With r²SCAN, we obtain for hexagonal Ti2RuC (P63/mmc, #194) a density of states within about 0.2 eV of the Fermi energy of 0.695 states/eV per atom.
With GGA-PBEsol, we obtain for tetragonal NbRu2Al (P4/mmm, #123) a density of states within about 0.2 eV of the Fermi energy of 0.181 states/eV per atom, an average vF of 5.390 10⁵ m/s, a GH of 122.5 GPa, an aggregate Young's modulus Y (VRH) of 315.2 GPa, a C11 of 381.6 GPa and a C12 of 187.2 GPa.
With GGA-PBEsol, we obtain for hcp Zn (P63/mmc) (+3.6% uniaxial strain along [11-20]) a density of states within about 0.2 eV of the Fermi energy of 0.239 states/eV per atom, an average vF of 12.51 10⁵ m/s, an orientationally averaged unscreened plasma frequency of 9.524 eV and a bulk resistivity × MFP, directional mean of 8.093 10⁻¹⁶ Ω m². Experimentally, unstrained Zn (P63/mmc) has a plasma energy of 10 eV.
Calculations on ZrTi2HfN4 (P4mm) (on the lattice of ZrTi2NbN4) with GGA-PBE yield a density of states within about 0.2 eV of the Fermi energy of 0.386 states/eV per atom.
With r²SCAN, we obtain for hexagonal Hf2CN (P-6m2, #187) a density of states within about 0.2 eV of the Fermi energy of 0.223 states/eV per atom.
Calculations on hexagonal TaZrC2 (P-6m2, #187) with WC yield a density of states within about 0.2 eV of the Fermi energy of 0.703 states/eV per atom and an average vF of 3.167 10⁵ m/s.
With GGA-PBE, we obtain for marcasite FeTe2 (remark: doubtful) a density of states within about 0.2 eV of the Fermi energy of 0.113 states/eV per atom.
Calculations on tetragonal HfTiNbN3 (I4mm, #107) with PBE+rVV10L yield a density of states within about 0.2 eV of the Fermi energy of 0.333 states/eV per atom.
Calculations on trigonal CaZn2Sb2 (P-3m1, #164) with GGA-PBE (remark: doubtful) yield a density of states within about 0.2 eV of the Fermi energy of 0.044 states/eV per atom.
With GGA-PBE, we obtain for body-centered cubic Ta ((001) biaxial strain, ε = +1%) a density of states within about 0.2 eV of the Fermi energy of 1.367 states/eV per atom, an average vF of 5.794 10⁵ m/s, an orientationally averaged unscreened plasma frequency of 8.634 eV, a Drude plasma frequency for light polarized in the basal plane of 8.541 eV, an intraband plasma frequency ωp (E ∥ c) of 8.816 eV and a bulk resistivity × MFP, directional mean of 4.332 10⁻¹⁶ Ω m². Experiment gives unstrained Ta (Im-3m) a plasma energy of 6.2 eV.
Calculations on CsCl-type RuAl with GGA-PBEsol yield a density of states within about 0.2 eV of the Fermi energy of 0.773 states/eV per atom, an average vF of 5.687 10⁵ m/s, a GH of 116.9 GPa, an aggregate Young's modulus Y (VRH) of 298.0 GPa, a C11 of 342.0 GPa and a C12 of 159.8 GPa. Experiment gives it a shear modulus of 106 GPa (polycrystal, experimental column of Table 8) and a Young's modulus of 267 GPa (B2).
With GGA-PBEsol, we obtain for rock-salt ScSe (Fm-3m) a density of states within about 0.2 eV of the Fermi energy of 0.592 states/eV per atom, an average vF of 6.675 10⁵ m/s, a GH of 43.98 GPa, an aggregate Young's modulus Y (VRH) of 113.7 GPa, a C11 of 224.1 GPa and a C12 of 25.25 GPa.
Calculations on VZrTiN3 (I4mm) with r²SCAN yield a density of states within about 0.2 eV of the Fermi energy of 0.525 states/eV per atom.
Calculations on α-Ti with GGA-PBEsol yield a density of states within about 0.2 eV of the Fermi energy of 1.053 states/eV per atom, an average vF of 2.551 10⁵ m/s, a GH of 45.07 GPa, an aggregate Young's modulus Y (VRH) of 120.2 GPa, a C11 of 180.8 GPa and a C12 of 92.80 GPa. Experiment gives Ti (P63/mmc) a shear modulus of 44.8 GPa (polycrystal, 298 K), a Young's modulus of 110 GPa (annealed), a C11 of 162 GPa (hcp alpha, single crystal, ultrasonic) and a C12 of 92 GPa (hcp, single crystal, 298 K).
With GGA-PBEsol, we obtain for famatinite Cu3SbS4 (I-42m, #121) (12 GPa) a density of states within about 0.2 eV of the Fermi energy of 0.148 states/eV per atom.
Calculations on MoTaW2 (P4/mmm) with GGA-PBE yield a density of states within about 0.2 eV of the Fermi energy of 0.385 states/eV per atom, an average vF of 7.645 10⁵ m/s, a GH of 118.8 GPa, an aggregate Young's modulus Y (VRH) of 310.0 GPa, a C11 of 418.5 GPa and a C12 of 205.6 GPa.
Calculations on inverse perovskite Sc3AlC (with the lattice vectors of Sc3PbC) with MS2 yield a density of states within about 0.2 eV of the Fermi energy of 0.137 states/eV per atom.
Calculations on fluorite-type LuH2 (8 GPa) with DFT-LDA yield a density of states within about 0.2 eV of the Fermi energy of 0.184 states/eV per atom, an average vF of 7.271 10⁵ m/s, an orientationally averaged unscreened plasma frequency of 5.321 eV and a bulk resistivity × MFP, directional mean of 12.88 10⁻¹⁶ Ω m².
With LDA (VWN), we obtain for rhombohedral GeP3 (R-3m, #166) a density of states within about 0.2 eV of the Fermi energy of 0.217 states/eV per atom.
Calculations on cubic AuCuIn (F-43m, #216) (with the lattice vectors of AuAgIn) with MS2 yield a density of states within about 0.2 eV of the Fermi energy of 0.435 states/eV per atom and an average vF of 10.15 10⁵ m/s.
With GGA-PBEsol, we obtain for hexagonal Be (P63/mmc, #194) a density of states within about 0.2 eV of the Fermi energy of 0.059 states/eV per atom, an orientationally averaged unscreened plasma frequency of 5.679 eV, a Drude plasma frequency for light polarized in the basal plane of 6.086 eV, an intraband plasma frequency ωp (E ∥ c) of 4.762 eV, a bulk resistivity × MFP, directional mean of 19.31 10⁻¹⁶ Ω m² and an in-plane ρ0 × λ (⊥ c) of 17.19 10⁻¹⁶ Ω m².
Calculations on diamond-cubic Ge with GGA-PBEsol (remark: doubtful) yield a density of states within about 0.2 eV of the Fermi energy of 0.018 states/eV per atom.
Calculations on tetragonal TiCoCu2 (P4mm, #99) with r²SCAN (remark: doubtful) yield a density of states within about 0.2 eV of the Fermi energy of 0.521 states/eV per atom.
With GGA-PBEsol, we obtain for cubic LiNi2Sn (Fm-3m, #225) a density of states within about 0.2 eV of the Fermi energy of 0.612 states/eV per atom and an average vF of 5.311 10⁵ m/s.
With GGA-PBE, we obtain for cubic BaHg (Pm-3m, #221) a density of states within about 0.2 eV of the Fermi energy of 0.727 states/eV per atom and an average vF of 6.422 10⁵ m/s.
Calculations on bcc Mo with GGA-PBEsol yield a density of states within about 0.2 eV of the Fermi energy of 0.615 states/eV per atom, an average vF of 8.062 10⁵ m/s, a GH of 126.5 GPa, an aggregate Young's modulus Y (VRH) of 330.2 GPa, a C11 of 497.2 GPa and a C12 of 173.8 GPa. In experiments on it, the shear modulus is 125.6 GPa, the Young's modulus is 324 GPa (bcc), the C11 is 450 GPa (bcc) and the C12 is 176 GPa (single crystal, 293 K, ultrasonic).
With DFT-LDA, we obtain for rock-salt ZrN (Fm-3m, #225) (4 GPa) a density of states within about 0.2 eV of the Fermi energy of 0.321 states/eV per atom, an average vF of 10.50 10⁵ m/s, an orientationally averaged unscreened plasma frequency of 9.011 eV and a bulk resistivity × MFP, directional mean of 6.518 10⁻¹⁶ Ω m². Measurements on ZrN (Fm-3m) find a plasma energy of 8.07 eV (film, 295 K, Drude-Lorentz fit to published optical spectra).
With GGA-PBE, we obtain for MoP (I41md) (on the lattice of TaP) a density of states within about 0.2 eV of the Fermi energy of 0.696 states/eV per atom and an average vF of 3.559 10⁵ m/s.
Calculations on hcp Li (P63/mmc, #194) (uniaxial [0001] strain of +3%) with revPBE+D3(BJ) yield a density of states within about 0.2 eV of the Fermi energy of 0.457 states/eV per atom, an average vF of 7.832 10⁵ m/s, an orientationally averaged unscreened plasma frequency of 6.845 eV, a Drude plasma frequency for light polarized in the basal plane of 6.955 eV, an intraband plasma frequency ωp (E ∥ c) of 6.620 eV and a bulk resistivity × MFP, directional mean of 8.846 10⁻¹⁶ Ω m². When unstrained Li (Im-3m) is measured, the plasma energy is 6.4 eV (Drude fit to optical data) and the plasma energy is 6.4 eV (by fitting optical data).
Calculations on tetragonal VTaO4 (I-4m2, #119) with GGA-PBE yield a density of states within about 0.2 eV of the Fermi energy of 0.460 states/eV per atom, a spin polarization ratio near the Fermi energy of 90.34 % and a maximum site-projected spin moment of 1.464 μB.
With GGA-PBEsol, we obtain for fluorite-type LaH2 ((001) biaxial strain, ε = -1.5%) a density of states within about 0.2 eV of the Fermi energy of 0.316 states/eV per atom, an average vF of 5.105 10⁵ m/s, an orientationally averaged unscreened plasma frequency of 3.977 eV, a Drude plasma frequency for light polarized in the basal plane of 4.039 eV, an intraband plasma frequency ωp (E ∥ c) of 3.850 eV and a bulk resistivity × MFP, directional mean of 16.56 10⁻¹⁶ Ω m². Experimentally, LaH2 (Fm-3m) has a plasma energy of 3.88 eV (film, ellipsometry).
With DFT-LDA, we obtain for tetragonal TiNb3 (P4/mmm, #123) a density of states within about 0.2 eV of the Fermi energy of 1.668 states/eV per atom and an average vF of 3.958 10⁵ m/s.